DFT results

We ran r2SCAN+rVV10 on Cr2RuSb6 (Pnnm) and found that its crystal density is 7.71 g/cm³, its energy above the convex hull of competing phases is 29 meV per atom, its crystal binding energy relative to isolated atoms is 3.58 eV atom⁻¹ and its DOS at E_F is 0.20 per eV per atom. As measured, CaCl2 (Pnnm) has a volume of 28.09 Å³/atom (diffraction). We ran r2SCANh on CaCl2 (Fm-3m) and found that its atomic volume is 25.1 Å3/atom. We ran r2SCAN+U+rVV10 on Co3ZrO5 (P21/c) and found that its enthalpy of formation is -2.04 eV atom⁻¹. We ran r2SCAN on Ta3Ru5 (Pbam) and found that its atomic volume is 15.2 Å3/atom.